When monoclinic Hf2ZrSe4Te2 (space group C2/m) ((100) plane strained biaxially by +4.5%) is calculated with rVV10, the mean atomic volume is 30.0 Å³/atom. When orthorhombic zirconium molybdenum oxide ZrMoO6 (space group Pmm2) ((100) plane strained biaxially by -2%) is calculated with GGA-PBEsol, the density of electronic states g(E) within roughly 0.2 eV on either side of the Fermi level is 0.953 states/eV per atom, the E(ε) − E(0) is 10.90 meV/atom and the ⟨σ∥⟩ (tension positive) is -5.474 GPa. We ran GLLB-SC on sinoite (Si2N2O) (under 5 GPa pressure) and found that its computed smallest direct gap is 8.290 eV. We ran GGA-PBEsol on orthorhombic Fe-Co-Ni compound FeCoNi2 (space group Pmm2) and found that its density of electronic states g(E) within roughly 0.4 eV on either side of the Fermi level is 0.838 states/eV per atom, its spin polarisation near the Fermi level is -46.50 % and its largest on-site spin moment is 2.744 Bohr magnetons. When ZrO2 (P42/nmc) is measured, the volume is 11.13 Å³/atom (diffraction). When t-ZrO2 is calculated with SCAN, the mean atomic volume is 11.3 Å³/atom. We ran LDA on MgZnTe2 (space group P-4m2) and found that its enthalpy of formation is -0.60 eV per atom. When HfGe2SiO8 (space group Pm) is calculated with r²SCAN, the crystal density is 6.847 g/cm³, the mean NN distance is 1.866 Å, the a-axis lattice constant is 4.451 Å, the cell length b is 2.916 Å, the c-axis lattice parameter is 8.966 Å and the conventional-cell β is 90.65 °. We ran HSE06@PBE on cubic magnesium zinc sulfide Mg3ZnS4 (space group Pm-3m) and found that its computed smallest direct gap is 1.271 eV. We ran GGA-PBEsol on a nanosheet of C (in-plane εxx = εyy = +1.6%) (remark: without LO-TO splitting) and found that its top zone-centre optical mode is 1490 cm-1. When rhombohedral InSbSeTe2 (space group R3m) (under uniaxial strain of +0.75% in the [1-100] direction) is calculated with LDA, the mean atomic volume is 28.4 Å³/atom. We ran GGA-PBEsol on rhombohedral indium gallium oxide In3GaO6 (space group R3) (remark: doubtful) and found that its directionally averaged hole effective mass (harmonic mean) is 1.701 m_e. When cubic barium strontium zirconium oxide BaSrZr2O6 (space group Fm-3m) is calculated with HSE06@PBE, the computed band gap Eg is 5.13 eV. We ran GGA-PBE on BaSrTi2O6 (space group Cm) (-3% biaxial strain in the (001) plane) and found that its maximum distance from Sr to its first-shell neighbors is 3.023 Å and its (001) out-of-plane strain is 6.588 %. When tetragonal lead tin titanium oxide PbSnTi2O6 (space group P4/mmm) is calculated with mBJ, the directionally averaged hole effective mass (harmonic mean) is 0.446 m_e. We ran r²SCAN on W3VS8 (space group P-6m2) and found that its net magnetization is 0.08 μB per atom. We ran rSCAN on hexagonal Hf-Co-Ga compound HfCoGa (space group P-62m) ((10-10) plane strained biaxially by -4.5%) and found that its density of electronic states g(E) within roughly 0.2 eV on either side of the Fermi level is 0.642 states/eV per atom.